Computed values

Crystal & Space group & Case & Functional & Remark & Result & observed \\
\hline
CsPbI2Br & P4/mmm & at 4 GPa & PET-MAD-S 1.6 (machine-learned potential) & - & average volume per atom 40.8 Å3/atom & CsPbI2Br (P21/m) at ambient pressure: volume 48.16 Å³/atom (295 K, diffraction) \\
magnesium germanium nitride & P3m1 & on the lattice of MgSiN2 & DFT-PBE & - & me* 0.18 m₀ & - \\
chromium difluoride & P2_1/c & +2.25% uniaxial strain along [100] & SevenNet-0+D3(BJ) (machine-learned potential) & doubtful: it relaxed to a cell whose proportions differ from the given one's by over 8% & strain energy per atom 0.391 meV/atom; uniaxial tensile stress (negative in compression) 0.419 GPa & - \\
GeBi2Se2Te2 & R-3m & - & DFT (LDA) & - & average volume per atom 27.6 Å3/atom & - \\